DFT results

AlSBr (C2/m) / r2SCAN+rVV10 / volume 25.9 Å³ per atom
TaVMoRu (P4mm), +0.5% biaxial strain in the (100) plane / r2SCAN+SOC / volume 15.2 Å³ per atom
HfTiAu2 (P4mm), -1.5% biaxial strain in the (001) plane / PET-MAD-S 1.6 (machine-learned potential) / volume 17.9 Å³ per atom
CdGeAsP (I2₁2₁2₁) / SCAN / volume 23.8 Å³ per atom
HgZnTe₂ (P-4m2), -3% biaxial strain in the (001) plane / Stillinger-Weber (force field) / volume 30.1 Å³ per atom
IrRhPt₁₀ (I4/mmm) / r2SCAN+D3(BJ)-ATM+SOC / volume 15.0 Å³ per atom
NaBSiS₄ (I-4) / r2SCAN / volume 20.1 Å³ per atom
chalcopyrite CdSnAs2 (I-42d) / PET-OMAD-S+D3(BJ) (machine-learned potential) / volume 27.1 Å³ per atom
L12 ZrRh₃, +3.6% biaxial strain in the (111) plane / r2SCAN / volume 15.9 Å³ per atom [experimental value: unstrained ZrRh3 (Pm-3m): volume 15.06 Å³/atom (diffraction)]
HfNi₂Si₂ (I4/mmm) / MS-B86bl / volume 13.4 Å³ per atom
Al₂Tl₂SSe₃ (P3m1), -3% biaxial strain in the (0001) plane / r2SCAN+SOC / volume 22.0 Å³ per atom
NiAs-type AlP, at 2 GPa / optB88-vdW / volume 16.1 Å³ per atom
TaRh₂ (P6₃/mmc) / HSE06 / volume 15.0 Å³ per atom
Mg₃Zn₂Se₅ (C2/m) / r2SCAN / volume 19.8 Å³ per atom
Sn2Si5C (Cmm2) / r2SCAN / volume 20.4 Å³ per atom
rock-salt ZnO, +1.5% uniaxial strain along [001] / PBEsol / volume 9.8 Å³ per atom [experimental value: unstrained ZnO (P63mc): volume 11.90 Å³/atom (298 K, diffraction)]